## wurtzite-derived magnesium germanium nitride
PBEsol+D3 results
calculated smallest valence-to-conduction band gap at the same k-point: 2.706 eV
measured: MgGeN2 (Pna21): band gap = 4.28 eV (film, optical transmittance)

## monoclinic MgZnO$_2$ (Pm, monoclinic), +2% biaxial strain in the (010) plane
HSE06@PBE results
calculated smallest valence-to-conduction band gap at the same k-point: 3.385 eV
measured: MgZnO2 (alloy, P63mc): band gap = 4.5 eV (film)

## cubic BaCaTi$_2$O$_6$ (Fm-3m, cubic)
PBE results
calculated smallest valence-to-conduction band gap at the same k-point: 1.893 eV

## LiC (Immm), +1% biaxial strain in the (001) plane
HSE06@PBE results
calculated smallest valence-to-conduction band gap at the same k-point: 4.730 eV

## rhombohedral Al$_2$SeS (R3m, rhombohedral), on the lattice of Ga2SeS
LDA results
calculated smallest valence-to-conduction band gap at the same k-point: 1.955 eV

## tetragonal LaInV$_2$O$_8$ (I-4m2, tetragonal)
PBE+U results
calculated smallest valence-to-conduction band gap at the same k-point: 2.632 eV

## cubic copper(I) selenide (Pn-3m, cubic)
PBEsol results
calculated smallest valence-to-conduction band gap at the same k-point: 1.647 eV
measured: Cu2Se (α, Fm-3m): band gap = 1.25 eV

## tetragonal PbTiO3 (P4mm), +2% biaxial strain in the (110) plane
HSE06 results
calculated smallest valence-to-conduction band gap at the same k-point: 4.014 eV

## inverse perovskite strontium lithium hydride (Pm-3m, cubic)
PBE results
calculated smallest valence-to-conduction band gap at the same k-point: 3.121 eV

## cubic cadmium sulphide (F-43m, cubic)
GW (G0W0 from LDA) results
calculated smallest valence-to-conduction band gap at the same k-point: 2.080 eV
measured: band gap = 2.42 eV (sphalerite, 298 K)

## Si5Ge3 (P-43m), -2.25% uniaxial strain along [110]
r2SCAN results
calculated smallest valence-to-conduction band gap at the same k-point: 0.466 eV

## hexagonal Sc$_2$ZnSnO$_6$ (P-6m2, hexagonal), at 2 GPa
HSE06 results
calculated smallest valence-to-conduction band gap at the same k-point: 1.834 eV

## orthorhombic AuBiCl$_4$ (Cmmm, orthorhombic), at 6 GPa
GW (G0W0 from PBE) results
calculated smallest valence-to-conduction band gap at the same k-point: 1.918 eV

## monoclinic indium monotelluride (C2/m, monoclinic), -4.5% biaxial strain in the (001) plane, other dimensions held
r2SCAN+D3(BJ) results
calculated smallest valence-to-conduction band gap at the same k-point: 0.512 eV
measured: unstrained InTe (I4/mcm): band gap = 0.22 eV (polycrystal, optical absorption)

## PbCdSTe (Pmmn)
B3LYP results
calculated smallest valence-to-conduction band gap at the same k-point: 1.562 eV

## trigonal Se (P3221), +0.5% biaxial strain in the (0001) plane
r2SCAN+rVV10 results
calculated smallest valence-to-conduction band gap at the same k-point: 1.266 eV
measured: unstrained Se (P3221): smallest direct gap = 1.95 eV (at an unstated temperature)

## rhombohedral PbSi$_6$C$_7$ (R3m, rhombohedral)
B3LYP results
calculated smallest valence-to-conduction band gap at the same k-point: 2.041 eV

## trigonal K$_3$NaCr$_2$O$_8$ (P-3m1, trigonal)
r2SCAN results
calculated smallest valence-to-conduction band gap at the same k-point: 3.109 eV

## rhombohedral NaLiNb$_2$O$_6$ (R3, rhombohedral), -1.6% uniaxial strain along [0001]
optB88-vdW results
calculated smallest valence-to-conduction band gap at the same k-point: 3.297 eV

## monoclinic SnGe$_4$Te$_5$ (Cm, monoclinic)
AM05 results
calculated smallest valence-to-conduction band gap at the same k-point: 0.234 eV

## trigonal Rb$_2$PtC$_2$ (P-3m1, trigonal), on the lattice of K2PtC2
HSEsol results
calculated smallest valence-to-conduction band gap at the same k-point: 1.866 eV

## monoclinic GeSi$_3$O$_8$ (C2, monoclinic)
optB88-vdW results
calculated smallest valence-to-conduction band gap at the same k-point: 4.404 eV

## rhombohedral HfSiC$_2$ (R3m, rhombohedral)
HSE06@PBE results
calculated smallest valence-to-conduction band gap at the same k-point: 2.121 eV

## tetragonal Cs$_2$PbGeBr$_6$ (P4/mmm, tetragonal), on the lattice of Cs2PbGeI6
HSE03 results
calculated smallest valence-to-conduction band gap at the same k-point: 2.185 eV